{"compound": "V2CdMg2O8", "space_group": "P21/c, no. 14", "system": "temperature: 300", "method": "DFT-r2SCAN", "κL,c(300 K) from DFT (r2SCAN) + phonon BTE [W m⁻¹ K⁻¹]": 1.54}
{"compound": "SnGe2O6", "space_group": "P-31m, no. 162", "system": "temperature: 300", "method": "DFT-r2SCAN", "κL,c(300 K) from DFT (r2SCAN) + phonon BTE [W m⁻¹ K⁻¹]": 31.64}
{"compound": "ordered In0.5Ga0.5Te0.5Se0.5", "space_group": "R3m, no. 160", "system": "temperature: 300", "method": "r2SCAN+rVV10", "κL,c(300 K) from DFT (r2SCAN) + phonon BTE [W m⁻¹ K⁻¹]": 1.46}
{"compound": "PdBr2", "space_group": "Pnnm, no. 58", "system": "temperature: 300", "method": "r2SCAN+rVV10", "κL,c(300 K) from DFT (r2SCAN) + phonon BTE [W m⁻¹ K⁻¹]": 4.26}
{"compound": "calcite-type ScBO3", "space_group": "R-3c", "system": "temperature: 300", "method": "DFT-r2SCAN", "κL,c(300 K) from DFT (r2SCAN) + phonon BTE [W m⁻¹ K⁻¹]": 17.14, "lab value": "thermal conductivity = 23 W/(m K) (along c, 300 K, absolute steady-state longitudinal heat flow)"}
{"compound": "Tl3GeTe3", "space_group": "R-3, no. 148", "system": "temperature: 300", "method": "r2SCAN+rVV10", "κL,c(300 K) from DFT (r2SCAN) + phonon BTE [W m⁻¹ K⁻¹]": 0.27}
{"compound": "ThIrSb", "space_group": "F-43m", "system": "temperature: 300", "method": "DFT-r2SCAN", "κL,c(300 K) from DFT (r2SCAN) + phonon BTE [W m⁻¹ K⁻¹]": 1.71}
{"compound": "Ge3SiS8", "space_group": "P-4m2", "system": "temperature: 300", "method": "r2SCAN+rVV10", "κL,c(300 K) from DFT (r2SCAN) + phonon BTE [W m⁻¹ K⁻¹]": 0.77}
{"compound": "Be2BPN4", "space_group": "Pc, no. 7", "system": "temperature: 300", "method": "DFT-r2SCAN", "κL,c(300 K) from DFT (r2SCAN) + phonon BTE [W m⁻¹ K⁻¹]": 211.34}
{"compound": "TlSe-type InTlS2", "system": "temperature: 300", "method": "r2SCAN+rVV10", "κL,c(300 K) from DFT (r2SCAN) + phonon BTE [W m⁻¹ K⁻¹]": 2.15}
{"compound": "Be3BaO4", "space_group": "P-62c, no. 190", "system": "temperature: 300, grain: 20", "method": "DFT-r2SCAN", "κL,c(300 K) from DFT (r2SCAN) + phonon BTE [W m⁻¹ K⁻¹]": 13.27}
{"compound": "NbTaCaO4", "space_group": "Pma2, no. 28", "system": "temperature: 300", "method": "DFT-r2SCAN", "κL,c(300 K) from DFT (r2SCAN) + phonon BTE [W m⁻¹ K⁻¹]": 33.63}
{"compound": "Cs4PbGe3", "space_group": "P-43n", "system": "temperature: 300", "method": "DFT-r2SCAN", "κL,c(300 K) from DFT (r2SCAN) + phonon BTE [W m⁻¹ K⁻¹]": 0.21}
{"compound": "WSr3O6", "space_group": "P21/c, no. 14", "system": "temperature: 300", "method": "DFT-r2SCAN", "κL,c(300 K) from DFT (r2SCAN) + phonon BTE [W m⁻¹ K⁻¹]": 1.92}
{"compound": "β-Ge3N4", "space_group": "P63/m", "system": "temperature: 300", "method": "DFT-r2SCAN", "κL,c(300 K) from DFT (r2SCAN) + phonon BTE [W m⁻¹ K⁻¹]": 103.30}
{"compound": "CuBe2BSe4", "space_group": "I-42m", "system": "temperature: 300", "method": "r2SCAN+rVV10", "κL,c(300 K) from DFT (r2SCAN) + phonon BTE [W m⁻¹ K⁻¹]": 20.90}